DFT results

- RbAuO2 [Cmcm]: r2SCAN theoretical density 5.87 g/cc, decomposition energy (negative if stable) 39 meV/atom, atomisation energy per atom 3.28 eV per atom; vs experiment: density 6.2 g/cm³ (KCuO2 type, X-ray diffraction)
- Sr5Au2O8 [I4/mmm]: r2SCAN magnetic moment per atom 0.00 μB per atom
- BaLaMnO4 [I4mm]: r2SCAN largest atomic magnetic moment 3.06 μ_B, net magnetization 0.00 T, magnetic energy difference ΔE = E_other − EFM (lowest-energy other order) -12 meV per magnetic atom
- NaCuTe [Pnma]: HSEsol mean atomic volume 21.4 A^3/atom; vs experiment: NaCuTe (P4/nmm): volume 22.73 Å³/atom (diffraction)
- BiCrO3 [I-42d]: PBE+U largest atomic magnetic moment 2.14 μ_B, net magnetization 0.42 T, magnitude of the spin polarisation P at the Fermi energy 82 %, magnetic energy difference ΔE = E_other − EFM (lowest-energy other order) 87 meV per magnetic atom; vs experiment: BiCrO3 (C2/c): saturation moment per atom 0.01 μB (in a saturating field, approximate weak net moment of antiferromagnet, below 120 K); BiCrO3 (monoclinic distorted perovskite, C2/c): ordered moment 2.55 μB (powder, for Cr, neutron diffraction)
- Mg2BeTeO6 [Pnma]: DD-r²SCANH with spin-orbit coupling theoretical band gap Eg 6.44 eV
- CsGeIBr2 [P4bm]: r²SCAN+rVV10 theoretical density 4.57 g/cc, decomposition energy (negative if stable) 19 meV/atom, atomisation energy per atom 2.97 eV per atom
- Mg3MnTe4 [Pm]: r²SCAN+rVV10 theoretical density 4.00 g/cc, atomisation energy per atom 3.23 eV per atom
- GdFeC2 [Amm2]: r²SCAN+rVV10, under hydrostatic pressure B (hydrostatic compression) 148 GPa
- Mn4FeSb5 [C2/c], transition: Curie: PBE magnetic disordering energy 77 meV per spin, local magnetic moment ratio m_disordered/m_ordered 96 %, pressure difference Δp (magnetically disordered minus ordered) -1.0 GPa
- Ni2Se3 [Cmc21]: r2SCAN theoretical density 6.90 g/cc, decomposition energy (negative if stable) 77 meV/atom, atomisation energy per atom 3.66 eV per atom, density of states at the Fermi level 0.53 per eV per atom
- D03 Fe3Ni: r2SCAN mean atomic volume 11.6 A^3/atom
- MgV4O5 [I4/m]: r²SCAN+U ΔEf -2.31 eV per atom
- CaV2O6 [C2/m]: r2SCAN ΔEf -2.82 eV per atom; vs experiment: formation enthalpy -2329.3 kJ/mol, or -2.6824 eV/atom (single crystal, 298 K)
- Hf4O5N2 [Cm]: HSE06 ΔEf -2.92 eV per atom
- Ni4MnO5 [C2/c]: r²SCAN+U mean atomic volume 9.5 A^3/atom